Calculated properties

## Hf2Ni2GaSb (I-42d)
PBEsol results
C33: 259.1 GPa
C44: 81.50 GPa
frequency of the highest optical mode at Γ in the computed cell: 255.0 cm^-1
νH: 0.256
polycrystalline longitudinal elastic wave velocity vl: 4.917 km/s
aggregate shear-wave velocity VS: 2.815 km/s

## YPdZnGe₂ (I4̄m2), lattice fixed to that of YPdZnSi₂
r2SCAN+SOC results
DOS within ~0.2 eV of EF: 0.188 states/eV per atom

## Sb4AlP4As (I-4m2)
r2SCAN results
remark: without LO-TO splitting
highest optical phonon frequency at Γ: 420 cm^-1

## wurtzite GaAs, ε_biax = -3% in the (112̄0) plane
PET-OMAD-S+D3(BJ) (machine-learned potential) results
strain energy per atom: 16.71 meV/atom
mean in-plane stress σ∥ (positive = tensile): -4.078 GPa

## Ga4As2BiP (I-4), +1.6% biaxial strain in the (110) plane
r2SCAN results
lowest q = 0 optical phonon frequency ν_opt (minus sign if imaginary): 67.28 cm^-1

## AgHg₂GaS₄ (I4̄2m)
PBEsol results
VRH shear modulus G: 18.31 GPa
Young's modulus (Voigt–Reuss–Hill average): 50.26 GPa
C11: 81.25 GPa
C12: 59.14 GPa
C13: 58.25 GPa
C33: 77.21 GPa

## Si₅C (P3m1)
LDA results
volume per atom: 16.4 Å³ per atom

## HfSn4S3Se7 (P3m1)
LDA results
remark: doubtful: it includes the strain energy of another functional's geometry
ΔEf: -0.57 eV/atom

## NbIr₃ (R3̄m)
LDA results
DOS within ~0.4 eV of EF: 0.433 states/eV per atom

## AgCdSeF (P4/nmm)
PBEsol results
DOS within ~0.2 eV of EF: 0.126 states/eV per atom
C11: 110.5 GPa
C12: 81.09 GPa
C13: 54.29 GPa
C33: 95.99 GPa
C44: -9.73 GPa

## PtGe₂ (Pnnm)
r2SCAN+rVV10 results
remark: doubtful: it includes the strain energy of another functional's geometry
ΔEf: -0.34 eV/atom

## Ca₂PdAu (Fm3̄m), ε_biax = +1% in the (110) plane
r2SCAN results
remark: without LO-TO splitting
highest optical phonon frequency at Γ: 213 cm^-1

## Al₃NP₂ (P4̄m2), under uniaxial strain of +1.5% in the [001] direction
HSE06 results
calculated min. direct gap: 1.074 eV

## Hf2RuAl3 (R-3m)
rev-vdW-DF2 results
ΔEf: -0.59 eV/atom

## B1 CaO
PET-OMAD-S (machine-learned potential) results
remark: without LO-TO splitting
highest optical phonon frequency at Γ: 269 cm^-1
experiment: highest zone-centre phonon 295 cm⁻¹ (infrared dielectric response)

## zinc-blende BeS (F4̄3m), under uniaxial strain of -2% in the [001] direction
HSE06 results
calculated min. direct gap: 6.847 eV